DFT results

1. monoclinic AcLaS4 (#8), (010) face, film thickness 12.9 Å: DFT-PBEsol CBM depth below vacuum 2.9 eV
2. MnRhSb (F-43m), (110) surface, 10.6 Å film: DFT (LDA) (remark: doubtful: it includes the strain energy of another functional's geometry) surface energy σ 1.6 J/m²
3. tetragonal Na2MgSnSe4 (#82), (100) face, film thickness 17.2 Å: DFT (LDA) CBM depth below vacuum 4.4 eV
4. hexagonal Na3Ba3AsSb2 (#189), (10-10) face, film thickness 14.4 Å: DFT-r2SCAN surface energy σ 0.6 J/m²
5. triclinic Sr8In2P (#2): DFT-r2SCAN cell length a 4.434 Å, b-axis lattice constant 9.193 Å, lattice constant c 12.49 Å
6. tetragonal Ba2AgZn4Ge3 (#115), neutral silver vacancy (V_Ag), cell size N_atoms = 40: DFT-HSE06 electronic DOS in a window of about ±0.4 eV centered on the Fermi energy 0.232 states/eV per atom
7. TaPt2Si3 (Pmc21): HISS theoretical band gap E_g 0.0 eV
8. tetragonal Ti4CO (#109), (110) face, film thickness 4.9 Å: DFT-r2SCAN surface energy σ 2.7 J/m²
9. tetragonal lanthanum vanadate (#141), niobium atom occupying a vanadium lattice site (Nb_V), 1 out of 6: DFT-HSE06 theoretical widest gap in the density of states around E_F 4.790 eV, theoretical energy of the lowest unoccupied state relative to the highest occupied state 4.790 eV; vs experiment: undoped LaVO4 (monoclinic monazite, P21/c): band gap = 3.5 eV (powder)
10. trigonal Sr2PtSn6 (#164), (0001) face, film thickness 12.0 Å: PET-MAD-S 1.6 (machine-learned potential) (remark: doubtful: the cells may differ in a second way, such as a distortion that only some of them made, so their differences needn't come from the stated change) surface energy σ 0.7 J/m²
11. monoclinic HCuTlSeO5 (#11), aluminum atom occupying a thallium lattice site (Al_Tl), 1 out of 4: rVV10 (remark: not the ground state) mean dopant–neighbour distance over the 8 closest atoms 2.333 Å, relative change in mean atomic volume 5.975 %
12. tetragonal lithium zinc phosphate (#82), (100) face, film thickness 7.1 Å: MACE-MPA-0 (machine-learned potential) surface energy σ 0.6 J/m²
13. Bi2S2Se, neutral selenium vacancy (V_Se) in a sheet, cell size N_atoms = 35: HISS E_vac − E_VBM 5.8 eV
14. rhombohedral MgZn6O7 (#160), aluminum atom occupying a zinc lattice site (Al_Zn) (site 2 of 6), 4.17% Al doping: r²SCAN+D3(BJ)-ATM (remark: doubtful) theoretical widest gap in the density of states around E_F 1.104 eV
15. CoPt2Ni (P4/mmm): rVV10+SOC electronic DOS in a window of about ±0.2 eV centered on the Fermi energy 1.275 states/eV per atom, largest local magnetic moment (spin contribution) 1.823 μ_B, largest absolute orbital contribution to an atom's magnetic moment 0.071 μ_B
16. tetragonal Pt4NiAu (#123): mBEEF (remark: doubtful) spin polarization near the Fermi level -12.91 %